Simulation summary

Q: What does vdW-DF2 give for intermetallic Ag<sub>5</sub>NiSn<sub>2</sub> in Pmm2, orthorhombic (at 3 GPa)?
A: The volume is 20 Å³/atom.

Task: estimate the DFT (PBE) result for SnWO5 in Pmn21.
Answer: volume 15 Å³/atom

Q: What does r2SCAN meta-GGA give for BBaF<sub>2</sub>O<sub>3</sub>Sc in P-62c, hexagonal?
A: The volume is 13 Å³/atom.

Task: estimate the r2SCAN meta-GGA result for monoclinic nickel diphosphide (+1.6% biaxial strain in the (100) plane).
Answer: volume 15 Å³/atom
Experiment gives unstrained NiP2 (C2/c) a volume of 14.59 Å³/atom (diffraction).

Q: What does DFT (PBEsol) give for GeSi<sub>2</sub> in P3m1, trigonal (-1.6% biaxial strain in the (11-20) plane)?
A: The volume is 20 Å³/atom.

Task: estimate the PET-OMat-S (machine-learned potential) result for intermetallic PdFe in Pm-3m, cubic (remark: not the ground state).
Answer: volume 14 Å³/atom

Task: estimate the DFT (PBEsol) result for platinum nickel silicide (PtNi<sub>3</sub>Si<sub>4</sub>) in Pm, monoclinic (-1% biaxial strain in the (001) plane).
Answer: volume 12 Å³/atom

Task: estimate the DFT (PBEsol) result for Hf<sub>2</sub>O<sub>8</sub>SiSn in P-1, triclinic (+1% biaxial strain in the (010) plane).
Answer: volume 11 Å³/atom

Task: estimate the DFT-LDA result for Hg2HfSe4 in I-4.
Answer: volume 27 Å³/atom

Q: What does DFT (PBEsol) give for Cu2CdSnO4 in P-3m1?
A: The volume is 14 Å³/atom.

Q: What does DFT (PBEsol) give for intermetallic NiCu<sub>3</sub>Al<sub>3</sub> in Cm, monoclinic (-1.5% uniaxial strain along [010])?
A: The volume is 12 Å³/atom.

Task: estimate the DFT (PBEsol) result for B<sub>2</sub>C<sub>2</sub>CoSc<sub>3</sub> in Imm2, orthorhombic (-0.5% biaxial strain in the (010) plane).
Answer: volume 12 Å³/atom

Q: What does DFT (PBE) give for ordered Zr<sub>0.5</sub>Ti<sub>0.5</sub>O<sub>2</sub> in I-4m2, tetragonal (-0.8% biaxial strain in the (001) plane)?
A: The volume is 13 Å³/atom.

Q: What does rev-vdW-DF2 give for CdSSnTe in Amm2, orthorhombic?
A: The volume is 27 Å³/atom.

Q: What does DFT (PBE) give for CsCl-type rhodium aluminide?
A: The volume is 14 Å³/atom.

Task: estimate the DFT-LDA result for HfZr2TiO8 in C222 (-3% biaxial strain in the (001) plane).
Answer: volume 13 Å³/atom

Q: What does PBE+D3(BJ) give for ordered ZrS<sub>1.5</sub>Se<sub>0.5</sub> in P-6m2, hexagonal?
A: The volume is 22 Å³/atom.

Task: estimate the DFT (PBEsol) result for ordered Sn<sub>0.5</sub>Ge<sub>0.25</sub>Si<sub>0.25</sub> in Pmm2, orthorhombic (-0.75% biaxial strain in the (001) plane).
Answer: volume 27 Å³/atom

Task: estimate the rVV10 result for 2H-tungsten telluride in P6<sub>3</sub>/mmc, hexagonal.
Answer: volume 27 Å³/atom

Task: estimate the DFT (PBE) result for PSbSiZn in Pmm2, orthorhombic.
Answer: volume 23 Å³/atom

Task: estimate the r2SCAN meta-GGA result for hafnium tungsten oxide (HfWO<sub>5</sub>) in Pmn2<sub>1</sub>, orthorhombic (-1% biaxial strain in the (100) plane).
Answer: volume 14 Å³/atom

Task: estimate the DFT (PBE) result for indium aluminum antimonide (InAl<sub>2</sub>Sb<sub>3</sub>) in Imm2, orthorhombic.
Answer: volume 32 Å³/atom

Q: What does PBE+D3(BJ) give for VMo3S6Se2 in Pm?
A: The volume is 18 Å³/atom.

Task: estimate the CHGNet 0.3.0 (machine-learned potential) result for yttrium gallium indium arsenide (Y<sub>2</sub>GaIn<sub>2</sub>As) in Amm2, orthorhombic (at 0.5 GPa).
Answer: volume 24 Å³/atom